Simulation summary

Within GGA-PBEsol, trigonal C1 O4 Si1 in P-3m1, no. 164 is found to have a formation energy of -1.46 eV/atom.

wurtzite ZnS in P63mc (started as wurtzite) was studied in DFT-LDA, where its formation energy equals -0.91 eV/atom. When ZnS (phase not stated) is measured, the formation enthalpy is -205.98 kJ/mol (298.15 K).

rocksalt scandium arsenide in Fm-3m, no. 225 was studied in PET-MAD-S 1.6 (machine-learned potential), where its formation energy equals -1.60 eV/atom. As measured, ScAs (Fm-3m) has a formation enthalpy of -268 kJ/mol (298 K).

Within GGA-PBEsol, Tl3NbS2Se2 in Fmm2 (-3.6% biaxial strain in the (001) plane, other dimensions held) is found to have a mean in-plane stress, positive in tension of -2.802 GPa.

cubic Pt1 Si1 Zr1 in F-43m, no. 216 (-1.5% (001) biaxial strain, out-of-plane dimension fixed) was studied in GW (G0W0 from LDA), where its computed band gap equals 1.66 eV.

Within Buckingham (force field), tetragonal titanium dioxide in P42/nmc, no. 137 is found to have a volume of 9.6 Å³/atom. When TiO2 (P42/mnm) is measured, the volume is 10.41 Å³/atom (diffraction).

orthorhombic Cl1 Cs1 I2 Pb1 in Pmmm, no. 47 was studied in GGA-PBE, where its electron effective mass equals 0.79 m_e.

Within GGA-PBEsol, tetragonal antimony in P4/mmm, no. 123 is found to have a density of states within about 0.4 eV of the Fermi level of 0.508 states/eV per atom and a highest zone-centre vibration of the computed cell of 90.30 cm⁻¹.